DFT results

orthorhombic intermetallic PdPb (Cmcm) by DFT (r2SCAN) => bulk modulus 93 GPa
monoclinic intermetallic Zr5TaRu8Ga2 (P2/m) by DFT (PBEsol) => density of states within about 0.4 eV of the Fermi level 0.295 states/eV per atom
orthorhombic sodium tin bromide Na2SnBr4 (Cmmm) by DFT (r2SCAN) (remark: doubtful) => hole mass (harmonic mean over directions) 1.346 m_e
monoclinic HfZrSnS3Se3 (Cm), fixed HfZrTiS3Se3 cell by PBE0 => onset of strong absorption (10 per μm) 2.610 eV, reflectance at 589 nm 29.39 %, refractive index at 589 nm 3.367, refractive index at 193 nm 2.903, extinction coefficient at 193 nm 1.474
tetragonal intermetallic CoAg (P4/nmm) by HISS => computed band gap 0.00 eV
CoNi (Pmma), at 10 GPa by DFT (PBEsol) => computed band gap 0.00 eV
tetragonal intermetallic Hf2RuNiBi2 (I-42d) by SevenNet-0 (machine-learned potential) => volume 21.4 Å³ per atom
cubic intermetallic HfPd3 (Pm-3m) by hybrid DFT (HSE06) => density of states within about 0.2 eV of the Fermi level 0.120 states/eV per atom
Nb9AsO25 (P4/n), +1.5% uniaxial strain along [110] by DFT (PBEsol) => volume 13.6 Å³ per atom
orthorhombic Ge7C (Pmm2) by MS0 (remark: doubtful: the cell isn't fully relaxed) => volume 19.5 Å³ per atom
tetragonal intermetallic Fe4Pd3Ni (I4/mmm), ε_biax = -0.8% in the (001) plane by DFT (PBEsol) => volume 12.5 Å³ per atom
K2NaP (P63/mmc) by DFT (r2SCAN) => lowest optical phonon at the zone centre (negative if imaginary) 68.61 cm⁻¹
monoclinic Sn2H2Cl4 (P21/c) by rVV10 => electron effective mass 1.38 electron masses
orthorhombic indium aluminum antimonide In7AlSb8 (Amm2) by r2SCAN0 => computed smallest direct gap 1.508 eV
rhombohedral titanium platinum nickel silicide Ti2PtNiSi2 (R3m) by DFT-LDA => computed band gap 0.90 eV
tetragonal intermetallic RuRhCo2Al4 (I4/mmm), ε_biax = -0.75% in the (001) plane by SCAN+rVV10 => computed band gap 0.00 eV
monoclinic C2H12N12O4 (C2/c), under 4 GPa by r2SCAN+D4 (remark: doubtful) => hole mass (harmonic mean over directions) 8.075 m_e
orthorhombic POCl3 (Pmn21) by DFT-LDA (remark: doubtful: it includes the strain energy of another functional's geometry) => formation energy -1.25 eV per atom; vs expt.: POCl3 (phase not stated): formation enthalpy = -628.9 kJ/mol (298 K)
triclinic In4SiGeS10 (P1) by hybrid DFT (HSE06) => computed band gap 2.79 eV
Ta2PdS6 (C2/m), -0.75% biaxial strain in the (001) plane by r2SCAN+D3(BJ) => lattice constant a 11.74 Å, lattice constant b 3.252 Å, lattice constant c 9.967 Å, density 6.375 g/cm³, mean distance to the nearest neighbour 2.397 Å, shortest distance from Ta to its first shell of neighbours 2.473 Å; vs expt.: Ta2PdS6 (C2/m): a = 11.787, b = 3.272, c = 9.971 Å (diffraction, on the paper's own axes)
SrMgZnF6 (P312), +0.5% biaxial strain in the (0001) plane by DFT (r2SCAN) => volume 13.9 Å³ per atom
orthorhombic AuCu2GeTe4 (Fmm2) by DFT (PBEsol) => volume 27.0 Å³ per atom
orthorhombic intermetallic CoCu4Al7 (Cmm2), under 4 GPa by DFT-LDA => volume 13.0 Å³ per atom
hexagonal intermetallic Ni7Pb (P-6m2) by AM05 => magnetic moment 0.31 μB per atom
Zn3Hg2S4Te (Imm2) by WC (remark: doubtful: the gap is so narrow that the bands may be crossed or inverted) => computed band gap 0.04 eV
rhombohedral intermetallic ZrMnZn3Hg (R3m), +2.4% [0001] uniaxial strain by PET-OMat-S (machine-learned potential) => volume 17.4 Å³ per atom
hexagonal Na4SrCS (P-6m2) by DFT (r2SCAN) => lattice constant a 4.737 Å, lattice constant c 8.421 Å, density 2.270 g/cm³, mean distance to the nearest neighbour 2.704 Å
orthorhombic copper indium telluride CuInTe2 (Pmn21), ε_biax = +3% in the (001) plane by HISS => computed band gap 0.77 eV; vs expt.: unstrained CuInTe2 (chalcopyrite, I-42d): band gap = 0.95 eV (298 K)
orthorhombic intermetallic CaPdSn4 (Cmcm) by PET-OMat-S (machine-learned potential) => formation energy -0.42 eV per atom
HfSiC2 (P63mc) by DFT-LDA => hole mass (harmonic mean over directions) 1.044 m_e
rhombohedral COSe (R3m), ε_biax = +1.5% in the (10-10) plane by TASK (remark: doubtful) => hole mass (harmonic mean over directions) 3.427 m_e
rhombohedral intermetallic Y3Co7Cu2 (R-3m) by hybrid DFT (HSE06) => magnetic moment 0.97 μB per atom